BaAgFeIrO6 in R3 by r2SCAN+U → density 7.99 g/cm³, energy above competing phases 88 meV/atom
Bi3Al2Te3Br9 in Cm, monoclinic by r2SCAN+D4 → formation energy -0.85 eV per atom
V5Sn3Sb in P63/mcm, hexagonal by DFT (PBEsol) (remark: the magnetic order is undecided) → net magnetic moment 0.29 μB per atom
Ta2V3B4P3 in P-6m2, hexagonal by r2SCAN meta-GGA → density 8.08 g/cm³, energy above competing phases 66 meV/atom, cohesive energy 6.23 eV/atom, states at Fermi level 0.34 per eV per atom
PbHgF6 in R-3, rhombohedral by r2SCAN meta-GGA → density 6.74 g/cm³, energy above competing phases -11 meV/atom, cohesive energy 2.97 eV/atom
LiI in P63mc, hexagonal by HSE06 hybrid DFT → calculated band gap 5.40 eV [measured: LiI (P63mc): optical gap 6.12 eV (film, exciton spectrum)]
La2MnScO6 in P21/c, monoclinic by DFT (PBE) → largest atomic moment 3.13 μB, magnetisation 0.00 T, lead of parallel spins over the best other order -6 meV per magnetic atom
Fe3Si in Pm-3m, cubic by r2SCAN meta-GGA → largest atomic moment 2.65 μB, magnetisation 1.90 T, size of the spin polarisation at Fermi level 5 %, lead of parallel spins over the best other order 130.8 meV per magnetic atom [measured: Fe3Si (Fm-3m): ordered moment 1.2 μB (for Fe), saturation magnetisation 1.24 T]